First-principles data

LuC2 (#12) by DFT (PBEsol) -> ρ_calc 9.230 g cm⁻³, average distance from each atom to its closest neighbor 1.659 Å, a-axis lattice constant 4.956 Å, lattice parameter b 4.876 Å, c lattice constant 5.994 Å, conventional unit cell angle β 98.68 ° [experiment: LuC2 (I4/mmm): density = 8.728 g/cm³ (X-ray)]
CsBe4As3 (#123), +3% uniaxial strain along [001], other dimensions held by DFT (PBEsol) -> average electron effective mass 0.37 m₀
LuCoAl2 (#63) by PET-OMat-S (machine-learned potential) (remark: without LO-TO splitting) -> top zone-centre optical mode 336 cm-1
CaNi2Pd2Al6 (#38) by HSE06 hybrid DFT -> calculated energy band gap 0.00 eV
MoMnAs (P-43m) by DFT (PBEsol) -> polycrystalline longitudinal sound velocity 5.966 km s⁻¹, polycrystalline shear wave velocity 3.007 km s⁻¹, Debye temperature from elastic wave velocities 406.3 K
In2GaAlSb4 (#156) by r2SCAN+D3(BJ) (remark: without LO-TO splitting) -> top zone-centre optical mode 317 cm-1
Hf3SiO (#63), at 6 GPa by r2SCAN meta-GGA -> distance from Si to its farthest first-shell neighbor 2.763 Å, relative volume change -3.140 %
LiVC2O6 (R-3) by r2SCAN meta-GGA -> K0 82 GPa
Ti2Ru3IrCo2 (#25) by r2SCAN meta-GGA -> magnetization M 0.53 μ_B/atom
Sr2RuCuZn6 (#12) by DFT (PBEsol) -> D(E) averaged from about 0.2 eV below to about 0.2 eV above EF 0.489 states/eV per atom, G_VRH 23.59 GPa, Hill-averaged Young's modulus 63.08 GPa, Poisson's ratio νH in the Hill approximation 0.337, polycrystalline longitudinal sound velocity 3.982 km s⁻¹, polycrystalline shear wave velocity 1.974 km s⁻¹
YGaO3 (#99) by HSE06+D3 (remark: doubtful) -> directionally averaged hole effective mass (harmonic mean) 0.943 m₀
Sr2Cu2Al (#166) by optB88-vdW -> D(E) averaged from about 0.2 eV below to about 0.2 eV above EF 0.678 states/eV per atom
Cu2SnS2Te (Imm2) by r2SCAN meta-GGA -> a-axis lattice constant 4.032 Å, lattice parameter b 11.90 Å, c lattice constant 5.649 Å, ρ_calc 5.362 g cm⁻³, average distance from each atom to its closest neighbor 2.378 Å
Pt4Mn5 (#139), on the lattice of Pt4Ni5 by r2SCAN meta-GGA -> D(E) averaged from about 0.2 eV below to about 0.2 eV above EF 0.596 states/eV per atom, spin polarization near EF 19.15 %, max. atomic spin moment ms 3.666 Bohr magnetons
C2H4O2SSe (#7), at 4.5 GPa by r2SCAN+D3(BJ) -> cell volume per atom 9.7 Å³/atom [experiment: C2H4O2SSe (Pc) at ambient pressure: volume = 11.87 Å³/atom (173 K, diffraction)]
Ca2MnSe3 (#63), spins alternating (001) planes by r2SCAN meta-GGA -> ρ_calc 4.001 g cm⁻³, average distance from each atom to its closest neighbor 2.663 Å
Al5InP2As4 (#156), +2% uniaxial strain along [1-100] by HSE06 hybrid DFT -> cell volume per atom 23.1 Å³/atom
InSe (P63mc) by r2SCAN+D3(BJ) -> cell volume per atom 29.6 Å³/atom
Sc2InN (#166), +2% uniaxial strain along [0001], other dimensions held by r2SCAN meta-GGA -> D(E) averaged from about 0.2 eV below to about 0.2 eV above EF 0.502 states/eV per atom, Fermi velocity averaged over the Fermi surface 4.694 10⁵ m/s, elastic strain energy 4.210 meV/atom, uniaxial stress σ (positive in tension) 4.071 GPa
BaTiAs2 (#194), on the lattice of BaHfAs2 by DFT-LDA -> D(E) averaged from about 0.2 eV below to about 0.2 eV above EF 0.315 states/eV per atom
ZnAl2ZrN4 (#6) by rev-vdW-DF2 (remark: doubtful) -> directionally averaged hole effective mass (harmonic mean) 2.720 m₀
W3NbSe8 (P-6m2) by rev-vdW-DF2 -> D(E) averaged from about 0.4 eV below to about 0.4 eV above EF 0.254 states/eV per atom
Nb2Cr3Mo4 (P-3m1) by DFT (PBEsol) -> D(E) averaged from about 0.2 eV below to about 0.2 eV above EF 0.569 states/eV per atom
VNi7 (#225), +2% biaxial strain in the (001) plane by DFT-LDA (remark: doubtful) -> cell volume per atom 10.4 Å³/atom
Rn (Fm-3m) by HSE12+SOC -> calculated energy band gap 5.20 eV
Co4Fe3Ni (P-4m2) by DFT (PBEsol) -> D(E) averaged from about 0.2 eV below to about 0.2 eV above EF 1.046 states/eV per atom, spin polarization near EF -56.07 %, max. atomic spin moment ms 2.510 Bohr magnetons, orbital magnetic moment μL of the most magnetic species 0.053 Bohr magnetons
Na2HgSiS3Se (#8) by M11 -> calculated smallest direct gap 7.058 eV
Fe3CoPdNi (#156) by DFT (PBEsol) -> K0 206 GPa
ReW3O12 (#229) by PET-OMat-S (machine-learned potential) -> G_VRH 137.3 GPa, Hill-averaged Young's modulus 341.2 GPa, elastic constant C11 589.6 GPa, elastic constant C12 36.04 GPa, elastic constant C44 82.36 GPa, Poisson's ratio νH in the Hill approximation 0.242
rhombohedral CsPbF3 by LAK -> cell volume per atom 22.2 Å³/atom [experiment: volume = 21.84 Å³/atom (diffraction)]
WTaCo8Al2 (P3m1) by PET-OMat-S (machine-learned potential) -> K0 194 GPa
NiTa2Se6 (#12), at 1 GPa by r2SCAN+rVV10 -> distance from Ni to its farthest first-shell neighbor 2.324 Å, relative volume change -2.687 %